DFT results

DFT (PBE) predicts that hR3-CaSi2 ((0001) plane strained biaxially by -1.2%) has a lowest optical phonon at the zone centre (negative if imaginary) of 165.4 cm⁻¹.
MACE-MPA-0 (machine-learned potential) predicts that tetragonal Al8Mn4Zr [I4/mmm, #139] has a lowest optical phonon at the zone centre (negative if imaginary) of 87.61 cm⁻¹.
PET-OMat-S (machine-learned potential) gives Ti2Ta2Si3Ge [Pmm2] a lowest optical phonon at the zone centre (negative if imaginary) of 77.59 cm⁻¹.
DFT (PBEsol) gives a sheet of ordered GeS0.5Se0.5 (in-plane εxx = εyy = +1%) a lowest optical phonon at the zone centre (negative if imaginary) of 74.50 cm⁻¹.
EAM (force field) predicts that L12 Cu3Pd [Pm-3m, #221] has a lowest optical phonon at the zone centre (negative if imaginary) of 140.0 cm⁻¹.
DFT (PBEsol) gives D022 Al3V [I4/mmm, #139] ((001) biaxial strain, ε∥ = +3.6%, ε⊥ = 0) a lowest optical phonon at the zone centre (negative if imaginary) of 202.0 cm⁻¹.
DFT (r2SCAN) predicts that hexagonal ZrSiC2 [P63mc, #186] (under uniaxial strain of -2.25% in the [0001] direction, other dimensions fixed) has a lowest optical phonon at the zone centre (negative if imaginary) of 19.34 cm⁻¹, a mean electronic relative permittivity of 12.06 and a long-wavelength refractive index (mean over directions) of 3.473.
PET-MAD-S 1.6 (machine-learned potential) predicts that TiSi [Cmmm] (-0.8% uniaxial strain along [001]) has a lowest optical phonon at the zone centre (negative if imaginary) of 155.8 cm⁻¹.
EAM (force field) gives rhombohedral AlCu6Ni [R-3m, #166] a lowest optical phonon at the zone centre (negative if imaginary) of 86.35 cm⁻¹.
CHGNet 0.3.0 (machine-learned potential) gives theta-TaN ((0001) biaxial strain, ε∥ = +1%, ε⊥ = 0) a lowest optical phonon at the zone centre (negative if imaginary) of 365.0 cm⁻¹.
rigid-ion Morse (force field) predicts that trigonal Sn3SrBa2O9 [P-3m1, #164] has a lowest optical phonon at the zone centre (negative if imaginary) of 96.36 cm⁻¹.
DFT (PBEsol) gives tetragonal ordered Hf0.75Zr0.25O2 [P-42m, #111] (under uniaxial strain of -1% in the [001] direction) a lowest optical phonon at the zone centre (negative if imaginary) of 89.94 cm⁻¹, a mean electronic relative permittivity of 5.307, a long-wavelength refractive index (mean over directions) of 2.304 and a birefringence (extraordinary less ordinary index) of -0.118.
PBE+D4 predicts that Cd2SSe [P3m1] (at 1.5 GPa) has a lowest optical phonon at the zone centre (negative if imaginary) of 26.98 cm⁻¹.
PET-OMat-S (machine-learned potential) predicts that monoclinic Cd4SrBaSi4 [Cm, #8] has a lowest optical phonon at the zone centre (negative if imaginary) of 53.37 cm⁻¹.
DFT (r2SCAN) predicts that rhombohedral Ti2BiNaO6 [R3, #146] (under uniaxial strain of +1.6% in the [0001] direction, other dimensions fixed) has a lowest optical phonon at the zone centre (negative if imaginary) of 90.06 cm⁻¹, a mean electronic relative permittivity of 5.795, a long-wavelength refractive index (mean over directions) of 2.407 and a birefringence (extraordinary less ordinary index) of -0.232. In experiments on Na0.5Bi0.5TiO3 (alloy, R3c), the refractive index is 2.346 (film, at 2066 nm, ellipsometry).
PET-OMat-S (machine-learned potential) gives cubic Co5CuTe8 [F-43m, #216] a lowest optical phonon at the zone centre (negative if imaginary) of 83.08 cm⁻¹.
rigid-ion Morse (force field) predicts that CoAl2O4 [Fd-3m] (+3.6% biaxial strain in the (001) plane, other dimensions held) has a lowest optical phonon at the zone centre (negative if imaginary) of 175.0 cm⁻¹.
MACE-MPA-0 (machine-learned potential) predicts that TaWSi2 [P4/mmm] has a lowest optical phonon at the zone centre (negative if imaginary) of -157.1 cm⁻¹.
PET-OMAD-S+D3(BJ) (machine-learned potential) predicts that hexagonal ordered Sn0.5Si0.5C [P63mc, #186] ((0001) plane strained biaxially by -2.4%) has a lowest optical phonon at the zone centre (negative if imaginary) of 80.48 cm⁻¹.
DFT (PBE) predicts that TaZn2 [Fd-3m] has a lowest optical phonon at the zone centre (negative if imaginary) of 91.51 cm⁻¹.
PBE+D3(BJ) gives trigonal GeSSe [P3m1, #156] a lowest optical phonon at the zone centre (negative if imaginary) of 147.3 cm⁻¹.
PET-OMat-S (machine-learned potential) predicts that MoC2 [P6222] has a lowest optical phonon at the zone centre (negative if imaginary) of -528.2 cm⁻¹.
DFT (PBEsol) predicts that SiGe [R-3m] (-0.5% biaxial strain in the (11-20) plane) has a lowest optical phonon at the zone centre (negative if imaginary) of 73.20 cm⁻¹.
DFT (PBE) gives orthorhombic perovskite TiBaO3 ((100) plane strained biaxially by -2.4%) a lowest optical phonon at the zone centre (negative if imaginary) of -201.2 cm⁻¹.